Calculated properties

r2SCAN+D3(BJ) predicts that cadmium incorporated on the scandium sublattice (site 3 of 3) in Sc5AlN6 in P-3m1, no. 164 (1 out of 20) has a calculated largest E_g near the Fermi energy of 0.789 eV and a calculated HOMO-LUMO energy gap ΔE_HL of 0.000 eV.
optB86b-vdW predicts that calcium incorporated on the antimony sublattice (3-fold site) in orthorhombic diantimony trisulfide (1 out of 16) has a calculated largest E_g near the Fermi energy of 1.148 eV and a calculated HOMO-LUMO energy gap ΔE_HL of 0.000 eV. In the lab, undoped Sb2S3 (orthorhombic, Pnma) shows a band gap of 1.7 eV (300 K).
evGW0@r2SCAN gives InGaAs2 in Pmm2 a calculated largest E_g near the Fermi energy of 0.691 eV and a calculated HOMO-LUMO energy gap ΔE_HL of 0.691 eV. Measurements on Ga0.5In0.5As (alloy, F-43m) find a band gap of 0.81 eV.
evGW0@r2SCAN gives platinum incorporated on the germanium sublattice in zinc metagermanate ilmenite (1 out of 8) a calculated largest E_g near the Fermi energy of 4.045 eV and a calculated HOMO-LUMO energy gap ΔE_HL of 4.045 eV.
HSE06 gives In3GaAl2Sb6 in P2, no. 3 a calculated largest E_g near the Fermi energy of 0.872 eV and a calculated HOMO-LUMO energy gap ΔE_HL of 0.872 eV.
DSH gives nickel incorporated on the zinc sublattice in zinc telluride (ZnTe) (1 out of 27) (remark: doubtful) a calculated largest E_g near the Fermi energy of 2.343 eV and a calculated HOMO-LUMO energy gap ΔE_HL of 2.343 eV. Measurements on undoped ZnTe (F-43m) find a band gap of 2.28 eV (298 K).
WC predicts that Sr3V2O8 in R-3m has a calculated largest E_g near the Fermi energy of 3.764 eV and a calculated HOMO-LUMO energy gap ΔE_HL of 3.764 eV. When it is measured, the optical gap is 3.85 eV (rhombohedral, fundamental absorption boundary, optical absorption).
r²SCAN predicts that Eu substituting for Gd in GdVO4 in I41/amd (1 in 6) (remark: doubtful: the run may have ended in a false, metastable or unconverged electronic or spin state) has a calculated largest E_g near the Fermi energy of 2.716 eV and a calculated HOMO-LUMO energy gap ΔE_HL of 0.000 eV.
GGA-PBEsol predicts that wurtzite-stannite copper cadmium tin sulphide has a calculated largest E_g near the Fermi energy of 0.595 eV and a calculated HOMO-LUMO energy gap ΔE_HL of 0.000 eV. When Cu2CdSnS4 (tetragonal, I-42m) is measured, the band gap is 1.39 eV.
LDA predicts that a neutral sulfur vacancy defect (next to 6 Sr) in RaSr2S3 in P-3m1, no. 164 (24-atom simulation cell) has a calculated largest E_g near the Fermi energy of 1.795 eV and a calculated HOMO-LUMO energy gap ΔE_HL of 0.000 eV.
r²SCAN predicts that AgAlGeSe4 in I-4, no. 82 has a calculated largest E_g near the Fermi energy of 1.788 eV and a calculated HOMO-LUMO energy gap ΔE_HL of 1.788 eV. Experimentally, AgAlGeSe4 (phase not stated) has an optical gap of 2.02 eV (298 K).
B1WC predicts that cubic BaZrO3 in Pm-3m has a calculated largest E_g near the Fermi energy of 4.562 eV and a calculated HOMO-LUMO energy gap ΔE_HL of 4.562 eV. As measured, BaZrO3 (Pm-3m) has a band gap of 5.1 eV (powder, UV-vis diffuse reflectance).